| Compound | Symmetry | System | Theory | Remark | Result | experiment |
|---|---|---|---|---|---|---|
| trigonal thallium(I) selenide | P-3m1 | - | HSEsol | - | computed band gap 0.00 eV | - |
| NbMn2Ni9 | P4/mmm | - | DFT-r2SCAN | - | shear modulus 95 GPa; Young's modulus 245 GPa | - |
| monoclinic Cs2Sb4S7 | C2/c | - | strained cells' levels (r2SCAN, without spin-orbit coupling) | - | electrons' deformation potential 3.1 eV | - |
| tetragonal Ca2PdH4 | I4/mmm | gap: own, wavelength: 589, thickness: 500 | DFT-r2SCAN | - | computed height of the onset of absorption above the band gap 0.60 eV; computed Kane energy of the transition across the least direct gap 3.26 eV; birefringence at 589 nm 0.090 | - |
| Dy2Fe14Al3 | R3m | - | DFT-r2SCAN | - | bulk modulus 120 GPa | - |
| hexagonal Fe6SiB2 | P-62m | - | DFT-r2SCAN | - | volume 10.2 Å³ per atom | - |
| orthorhombic Cu3Se2S | Cmcm | (110) face | DFT-r2SCAN | - | surface energy 0.43 J/m² | - |
| cubic Cu2CoO4 | Fd-3m | - | r2SCAN+U | - | density 5.90 g/cm³; energy above competing phases 81 meV/atom; states at Fermi level 0.03 per eV per atom | - |
| tetragonal Ca2ZrF8 | I-42m | - | DFT-r2SCAN | - | computed band gap 7.31 eV | - |
| orthorhombic MgZnSe2 | Pmn21 | - | AMSET without the carriers' screening of phonons (r2SCAN's bands fitted to HSE06's, with spin-orbit coupling) | - | share of polar phonons in the pure crystal's scattering of electrons at 600 K 97 %; ratio of the best axis's peak power factor with electrons at 600 K by AMSET to the worst axis's at that doping 1.1; peak power factor with electrons at 600 K by AMSET along the best axis 3.6 μW/(cm K²); conductivity with 10¹⁹ electrons per cm³ at 600 K by AMSET 103 S/cm; mobility with 10¹⁹ electrons per cm³ at 600 K by AMSET 65 cm²/(V s) | - |
| Hf4GaC3 | P63/mmc | - | linear response in r2SCAN | - | electron-phonon coupling λ 0.29 | - |
| trigonal BiCuTe2 | P3m1 | (01-12) face | r2SCAN+rVV10 | - | surface energy 0.39 J/m² | - |
| Rh3CuAl2 | P4/mmm | (102) surface | DFT-r2SCAN | - | work function 4.69 eV | - |
| tetragonal AgCd2GaTe4 | I-42m | - | r2SCAN+rVV10 | - | lattice thermal conductivity along a at 300 K by the Boltzmann equation in r2SCAN 2.01 W/(m K); lattice thermal conductivity along b at 300 K by the Boltzmann equation in r2SCAN 2.01 W/(m K); lattice thermal conductivity along c at 300 K by the Boltzmann equation in r2SCAN 2.12 W/(m K); free path beyond which half of the heat is carried at 300 K by the Boltzmann equation in r2SCAN 87.0 nm; mean lattice thermal conductivity with one isotope of each element at 300 K by the Boltzmann equation in r2SCAN 2.06 W/(m K); share of the heat-carrying phonons' scattering that is by four-phonon collisions at 300 K by the Boltzmann equation in r2SCAN 26.9 % | - |
| orthorhombic PrIrIn2 | Cmcm | - | Meep, on r2SCAN | - | wire-grid extinction ratio at 193 nm 16.6 dB; wire-grid transmittance at 193 nm 29 % | - |
| low-temperature lithium arsenate | - | - | r2SCANh | without LO-TO splitting | highest zone-center phonon 845 cm⁻¹ | highest zone-centre phonon 870 cm⁻¹ (powder, infrared absorption) |